DFT results

tetragonal CdMnTe2 (No. 115) was studied in DFT-HSE06, where its calculated bandgap equals 2.47 eV. When CdMnTe2 (alloy, F-43m) is measured, the band gap is 2.1 eV (293 K, optical absorption edge). monoclinic Cs2MgSiS4 (No. 13) was studied in DFT-HSE06, where its calculated bandgap equals 4.25 eV. Within DFT-HSE06, Ag4Zn4Sn3O12 (R3m) is found to have a calculated bandgap of 1.00 eV. ZnBe3Te4 (P3m1) was studied in DD-r²SCANH with spin-orbit coupling, where its calculated bandgap equals 2.46 eV. monoclinic Zn4TiGe2SiN8 (No. 4) was studied in DFT-HSE06, where its calculated bandgap equals 3.98 eV. Within r²SCAN+rVV10, PbAlVO5 (P31) is found to have a calculated bandgap of 3.28 eV. cubic Sr4ThC9 (No. 229) was studied in DFT-HSE06, where its calculated bandgap equals 0.64 eV. cubic ZrOs (No. 221) was studied in DFT-r2SCAN, where its calculated bandgap equals 0.00 eV. In the lab, it shows a band gap of 0 eV (a metal, no gap).